Simulation summary

When cubic Nb (niobium) (#229) is calculated with HSE06 hybrid DFT, the cell volume per atom is 17.9 Å3/atom. When it is measured, the volume is 17.98 Å³/atom (diffraction).

When tetragonal CaC₂ (calcium carbide) (#139) is calculated with RPBE, the enthalpy of formation is 0.00 eV/atom. When it is measured, the formation enthalpy is -59.8 kJ/mol, or -0.207 eV/atom (C11, 298 K).

When C15 Co₂Hf is calculated with r2SCAN0, the m_spin(Hf) is 0.50 μB and the m_spin(Co) is 2.12 μB.

We ran HSEsol on RTP (rubidium titanyl phosphate) and found that its enthalpy of formation is -2.82 eV/atom.

We ran r2SCAN meta-GGA on C15 YIr2 (Fd-3m) and found that its enthalpy of formation is -0.88 eV/atom. In experiments on it, the formation enthalpy is -178.2 kJ/mol, or -0.6156 eV/atom (powder, direct synthesis calorimetry at 1473 K).

When hexagonal Mo₃O₈Zn₂ (#186) is calculated with r2SCAN0, the cell volume per atom is 10.8 Å3/atom. Experimentally, it has a volume of 11.00 Å³/atom (18 K, diffraction).

We ran MACE-MPA-0 (a learned potential that was trained on PBE), at its own relaxed structure and not DFT's on zinc-blende beryllium sulfide (#216) and found that its cell volume per atom is 14.3 Å3/atom.

When FeB-type titanium monoboride is calculated with r2SCAN+D3, the cell volume per atom is 10.4 Å3/atom. Experiment gives TiB (Pnma) a volume of 10.67 Å³/atom (diffraction).

We ran PBE0 on cubic LiI (lithium iodide) (#225) (remark: of the electrons alone, at long wavelengths) and found that its optical refractive index is 1.96 and its optical birefringence is 0.000. In the lab, it shows a refractive index of 1.96 (NaCl type, single crystal, at 470 nm).

We ran HSEsol on inverse Heusler CoFe₂Si and found that its m_spin(Fe) is 3.00 μB and its m_spin(Co) is 1.49 μB.

We ran HSE06+D3 on lacunar spinel GaV4Se8 (F-43m) and found that its m_spin(V) is 1.75 μB.

We ran r2SCAN meta-GGA on layered LiO₂V (#166) and found that its m_spin(V) is 1.41 μB.

When Na3Li(SO4)2·6H2O (R3c) is calculated with SCAN, the cell length a is 8.323 angstrom and the c is 29.843 angstrom. In experiments on it, a = 8.44, c = 30.19 Å.

We ran HSE06+D3 on portlandite calcium hydroxide and found that its NAC-corrected ω_max at Γ is 3887 cm^-1.

When cubic GaS₈V₄ is calculated with HSEsol, the enthalpy of formation is -1.22 eV/atom.

When tetragonal MnO₄Pb₂ (#114) (using the r2SCAN+U-optimized structure) is calculated with HSE06 hybrid DFT, the calculated E_gap is 2.47 eV.

We ran revPBE+D3 on CaCu5-type lanthanum pentanickel and found that its elastic stiffness constant C33 is 294 GPa, its elastic stiffness constant C44 is 73.5 GPa and its elastic stiffness constant C66 is 57.9 GPa. When LaNi5 (P6/mmm) is measured, the C33 is 230 GPa (hexagonal) and the C44 is 59.9 GPa (hexagonal).

When AgAsSe2 (R-3m) is calculated with HSE06 hybrid DFT, the cell volume per atom is 21.4 Å3/atom. As measured, it has a volume of 22.54 Å³/atom (diffraction).

We ran revPBE on xenotime terbium phosphate and found that its static εr is 9.8. When it is measured, the static permittivity is 8.5 (ceramic, microwave frequency).

When orthorhombic Bi₂Ga₄O₉ (#55) is calculated with B3LYP, the calculated E_gap is 4.69 eV. Experiment gives it a band gap of 2.75 eV (powder).

We ran G0W0@r2SCAN on chalcopyrite lithium indium telluride (geometry optimized at the r²SCAN+rVV10 level) and found that its calculated E_gap is 2.75 eV. Experimentally, LiInTe2 (I-42d) has a band gap of 1.5 eV (tetragonal, direct).

We ran MS2 on chalcopyrite silver gallium telluride and found that its cell volume per atom is 29.9 Å3/atom. In experiments on it, the volume is 29.51 Å³/atom (diffraction).

We ran revPBE on Nd2Ti2O7 (P21) (remark: of the electrons alone, at long wavelengths) and found that its optical refractive index is 2.31 and its optical birefringence is 0.134.

We ran B3LYP on zinc-blende GaSb (F-43m) and found that its calculated E_gap is 0.37 eV. When it is measured, the band gap is 0.72 eV (cubic, 300 K).